Within DFT (PBE), 2H-zinc sulfide (-0.75% (0001) biaxial strain) is found to have a theoretical smallest direct gap of 2.084 eV. In experiments on unstrained ZnS (2H, P63mc), the band gap is 3.91 eV (2 K, gap at Gamma). Within DFT-LDA, rutile tin dioxide (P42/mnm) (TiO2 (rutile) type input geometry) is found to have a theoretical smallest direct gap of 0.850 eV. As measured, it has a band gap of 3.54 eV (tetragonal, 300 K). Within GW (G₀W₀@PBE), BN (boron nitride) (F-43m) (-4.5% (001) biaxial strain) is found to have a theoretical smallest direct gap of 11.07 eV. Experimentally, BN (hexagonal (layered), P63/mmc) has a smallest direct gap of 6.42 eV (film, 300 K, photocurrent excitation spectroscopy). Within HSE06@PBE, α-lithium aluminate (R-3m) (under uniaxial strain of -1.5% in the [0001] direction) is found to have a theoretical smallest direct gap of 8.462 eV. Within DFT-LDA, NaPF6 (Fm-3m) (+1.5% biaxial strain in the (001) plane) is found to have a theoretical smallest direct gap of 7.127 eV. Within HSE06@PBE, SrZnAsF (P4/nmm) is found to have a theoretical smallest direct gap of 1.446 eV. LuPtSb (F-43m) (lattice parameters set to LuNiSb values) was studied in HSE03, where its theoretical smallest direct gap equals 1.669 eV. Cd3S2Se (I-4m2) was studied in PBE0@PBE, where its theoretical smallest direct gap equals 2.476 eV. HfNiGe (F-43m) was studied in GW (G₀W₀@PBE), where its theoretical smallest direct gap equals 1.956 eV. Within PBE0@PBE, Cs2AgYCl6 (Fm-3m) is found to have a theoretical smallest direct gap of 6.774 eV. LiGaO2 (lithium gallate) (I41/amd) was studied in rev-vdW-DF2, where its theoretical smallest direct gap equals 3.338 eV. Experimentally, LiGaO2 (Pna21) has a band gap of 5.6 eV (powder, optical band gap). ScAlN2 (P-4m2) was studied in HSE06 hybrid DFT, where its theoretical smallest direct gap equals 4.254 eV.